Simulation summary

PBEsol, harmonic run on ordered GaSb0.25As0.75 [P-43m, #215], element: Sb finished: lowest optical phonon at Γ (negative if imaginary) by PBEsol = 65 cm⁻¹, highest phonon at Γ without the LO shift by PBEsol = 249 cm⁻¹, lowest phonon among the waves that double the cell (negative if imaginary) by PBEsol = 50 cm⁻¹, most imaginary phonon (negative, or 0 if there is none) by PBEsol = 0 cm⁻¹, top of the phonon spectrum by PBEsol = 259 cm⁻¹, mean phonon frequency by PBEsol = 166 cm⁻¹
AMSET without the carriers' screening of phonons (r2SCAN's bands fitted to HSE06's, with spin-orbit coupling) run on ZnInAsTe [R3m] finished: peak power factor with electrons at 600 K by AMSET along the best axis = 8.1 μW/(cm K²), conductivity with 10¹⁹ electrons per cm³ at 600 K by AMSET = 718 S/cm, mobility with 10¹⁹ electrons per cm³ at 600 K by AMSET = 448 cm²/(V s)
r2SCAN+rVV10 run on zinc silicate phase III (2 1 0) surface finished: surface energy = 1.0 J/m2
HSEsol run on strontium bismuth niobate [Cmc2_1, #36] finished: calculated least direct gap = 3.56 eV, calculated band gap with spin-orbit coupling = 3.58 eV, density = 7.36 g/cm³, energy above competing phases = -18 meV/atom; vs measured: band gap 3.43 eV (powder, UV-visible absorption edge), band gap 3.43 eV (orthorhombic), density 7.275 g/cm³ (from XRD lattice parameters)